Simulation summary

ordered Cs1.5Na0.5S (space group P-4m2) | DFT (PBEsol) | volume per atom 38.9 Å³/atom
Gd3S2F4 (space group I4/mmm), -1.5% uniaxial strain along [001] | DFT (PBEsol) | avg. transverse strain εT 0.418 %
NaAg2TlSe2 (space group P-3m1) | DFT-LDA | volume per atom 22.2 Å³/atom
zircon-type hafnium silicate, -0.5% [001] uniaxial strain | HSE06 hybrid DFT (remark: doubtful: two programs disagree under PBEsol) | shortest Hf–neighbor distance in the first coordination shell 2.112 Å
Y2FeAu (space group P4/mmm), +1.5% (001) biaxial strain, out-of-plane dimension fixed | HSE06 hybrid DFT | calculated VBM–CBM gap 0.00 eV
NpAsS (space group P4/nmm) | HSE06 hybrid DFT | magnetic moment 1.31 μB per atom
ilmenite-type ZnSiO3 (space group R-3), -1% biaxial strain in the (10-10) plane | HSE06+BSE | n_BSE(589 nm) 1.923; vs lab value: unstrained ZnSiO3 (amorphous): refractive index 1.65 (at 589 nm)
Ba2AsVN4 (space group P4mm), in the unit cell of Ba2SbVN4 | MS2 | density of electronic states g(E) within roughly 0.2 eV on either side of the Fermi level 0.175 states/eV per atom
Mg3Zn3S4Se2 (space group P3m1), -1% [1-100] uniaxial strain | PET-MAD-S 1.6 (machine-learned potential) | volume per atom 22.1 Å³/atom
SrNbB4 (space group P6/mmm) | PET-OMat-S (machine-learned potential) | formation energy per atom -0.37 eV atom⁻¹
Ir2Cu5 (space group R-3m), in the unit cell of Co2Cu5 | optPBE-vdW | density of electronic states g(E) within roughly 0.2 eV on either side of the Fermi level 0.510 states/eV per atom
Cd3ZnS2Te2 (space group R3m) | r2SCAN+rVV10 | volume per atom 28.0 Å³/atom
Y6WO12 (space group R-3), +1% [0001] uniaxial strain | HSE06 hybrid DFT | a-axis lattice constant 9.717 Å | lattice parameter c 9.400 Å | mass per unit volume 5.893 g/cm^3 | nearest-neighbor distance averaged over all atoms 2.088 Å | shortest Y–neighbor distance in the first coordination shell 2.179 Å | first-shell Y bond distance (max.) 2.687 Å; vs lab value: unstrained Y6WO12 (Fm-3m): density 6000 kg/m³; unstrained Y6WO12 (R-3): a = 9.755, c = 9.313 Å (powder X-ray diffraction)
NiFe8Pt3 (space group P2/m) | DFT (PBEsol) | mass per unit volume 12.26 g/cm^3 | nearest-neighbor distance averaged over all atoms 2.544 Å | a-axis lattice constant 5.172 Å | lattice parameter b 3.660 Å | lattice parameter c 8.219 Å | conventional unit-cell parameter β 108.3 deg
Hf5CrN6 (space group C2/m) | r2SCAN meta-GGA (remark: not the ground state; doubtful: the run may have ended in a false, metastable or unconverged electronic or spin state) | magnetic moment 0.00 μB per atom
Co4PdCu (space group P-6), +0.8% [11-20] uniaxial strain | SevenNet-l3i5 (machine-learned potential) | E_strained − E_unstrained 0.358 meV atom⁻¹ | axial stress under uniaxial loading (tensile positive) 1.218 GPa